{"formula": "Li2GeO3 (lithium metagermanate)", "sg": "Cmc21", "xc": "PBE0", "magnetic moment per atom [Bohr magnetons per atom]": 0.0}
{"formula": "Tl3Hg3ScO3", "sg": "C2/m", "xc": "r2SCAN+rVV10", "magnetic moment per atom [Bohr magnetons per atom]": 0.0}
{"formula": "BaSn(BO3)2", "sg": "P63/m", "xc": "r2SCAN", "magnetic moment per atom [Bohr magnetons per atom]": 0.0}
{"formula": "AgHgGaSe3", "sg": "C2221", "xc": "r2SCAN", "magnetic moment per atom [Bohr magnetons per atom]": 0.0}
{"formula": "SiAsH", "sg": "I-4", "xc": "r2SCAN+rVV10", "magnetic moment per atom [Bohr magnetons per atom]": 0.0}
{"formula": "Li7Ir3Ga2", "sg": "P-3m1", "xc": "r2SCAN", "magnetic moment per atom [Bohr magnetons per atom]": 0.0}
{"formula": "Cs2CrF5", "sg": "P4/mmm", "xc": "HSE06", "magnetic moment per atom [Bohr magnetons per atom]": 0.0}
{"formula": "K2Ga2O(BO3)2", "sg": "P321", "xc": "HSE06", "magnetic moment per atom [Bohr magnetons per atom]": 0.0}
{"formula": "Cs2FeScO4", "sg": "Pc", "xc": "r2SCAN+U", "magnetic moment per atom [Bohr magnetons per atom]": 0.0}
{"formula": "WFeB", "sg": "P-62m", "xc": "PBE", "magnetic moment per atom [Bohr magnetons per atom]": 0.0}
{"formula": "CsRuO3", "sg": "P63/mmc", "xc": "r2SCAN+rVV10", "magnetic moment per atom [Bohr magnetons per atom]": 0.0}
{"formula": "LiCuAl2Se4", "sg": "Pc", "xc": "HSE06", "magnetic moment per atom [Bohr magnetons per atom]": 0.0}
{"formula": "Sc3SnB5", "sg": "P-6m2", "xc": "PBE", "magnetic moment per atom [Bohr magnetons per atom]": 0.0}
{"formula": "Ba2Pt3O4Cl2", "sg": "I4/mmm", "xc": "PBE", "magnetic moment per atom [Bohr magnetons per atom]": 0.0}
{"formula": "BaSm2CoO5", "sg": "Immm", "xc": "r2SCAN+U", "remark": "4f moments left out", "magnetic moment per atom [Bohr magnetons per atom]": 0.0}
{"formula": "TbNiIn2", "sg": "Cmcm", "xc": "PBE", "remark": "4f moments left out", "magnetic moment per atom [Bohr magnetons per atom]": 0.0}
{"formula": "Ba(IO3)2 (barium iodate)", "sg": "R3", "xc": "PBE", "magnetic moment per atom [Bohr magnetons per atom]": 0.0}
{"formula": "MnFe5Al4", "sg": "P4/m", "xc": "PBEsol", "magnetic moment per atom [Bohr magnetons per atom]": 0.0}
{"formula": "ScNbOS2", "sg": "R-3m", "xc": "r2SCAN", "magnetic moment per atom [Bohr magnetons per atom]": 0.0}
{"formula": "BaNiCuP2", "sg": "I-4m2", "xc": "r2SCAN", "magnetic moment per atom [Bohr magnetons per atom]": 0.0}
{"formula": "Mn3Cu3GeAs2", "sg": "P-62m", "xc": "r2SCAN", "magnetic moment per atom [Bohr magnetons per atom]": 0.0}
{"formula": "Cs2ThBr6", "sg": "Fm-3m", "xc": "r2SCAN+rVV10", "magnetic moment per atom [Bohr magnetons per atom]": 0.0}
{"formula": "Al2V4O13", "sg": "C2/m", "xc": "PBE", "magnetic moment per atom [Bohr magnetons per atom]": 0.0}
{"formula": "EuMoO3", "sg": "Pm-3m", "xc": "PBE", "magnetic moment per atom [Bohr magnetons per atom]": 0.0, "measured": "EuMoO3 (perovskite, Pm-3m): saturation moment per atom = 1.36 μB (film, in a saturating field, SQUID magnetometry)"}
{"formula": "Cs2HgSnPo4", "sg": "C222", "xc": "r2SCAN+rVV10", "magnetic moment per atom [Bohr magnetons per atom]": 0.0}
{"formula": "Zn(NH2)2", "sg": "I-42d", "xc": "PBE", "magnetic moment per atom [Bohr magnetons per atom]": 0.0}
{"formula": "MgNiSb", "sg": "I4/mmm", "xc": "r2SCAN+rVV10", "magnetic moment per atom [Bohr magnetons per atom]": 0.0}
{"formula": "Hf3Ti2Co5As5", "sg": "R3m", "xc": "r2SCAN", "magnetic moment per atom [Bohr magnetons per atom]": 0.0}
{"formula": "PaCI", "sg": "C2/m", "xc": "r2SCAN+rVV10", "remark": "the magnetic order is undecided", "magnetic moment per atom [Bohr magnetons per atom]": 0.0}
{"formula": "BaF2", "sg": "P-6", "xc": "HSE06", "magnetic moment per atom [Bohr magnetons per atom]": 0.0}
{"formula": "LaFeSiO5", "sg": "C2/c", "xc": "r2SCAN", "magnetic moment per atom [Bohr magnetons per atom]": 0.0}
{"formula": "K3U4O12", "sg": "R-3m", "xc": "r2SCAN+U", "magnetic moment per atom [Bohr magnetons per atom]": 0.0}